Simulation summary

- wurtzite ZnTe (space group P63mc), +2.25% shear strain between [0001] and [1-100]: PBEsol lowest Γ-point phonon frequency excluding acoustic modes (imaginary reported as negative) 42.19 cm-1, directionally averaged lattice thermal conductivity κL at 300 K 17.08 W/m-K, lattice thermal conductivity perpendicular to the c axis at 300 K 17.08 W/m-K, lattice thermal conductivity κL along c at 300 K 17.09 W/m-K, orientation-averaged phonon thermal conductivity at 300 K for isotopically pure material 17.70 W/m-K; vs measured: unstrained ZnTe (F-43m): thermal conductivity 18 W/(m K) (300 K); unstrained ZnTe (cubic, F-43m): thermal conductivity 0.18 W/(cm K), or 18 W/(m K) (300 K)
- M'-GdTaO4, +2% (001) biaxial strain, out-of-plane dimension fixed: rev-vdW-DF2+U net spin moment 1.17 μ_B/atom; vs measured: unstrained GdTaO4 (C2/c): saturation moment per atom 1.147 μB (powder, saturating magnetisation at 2 K and 9 T)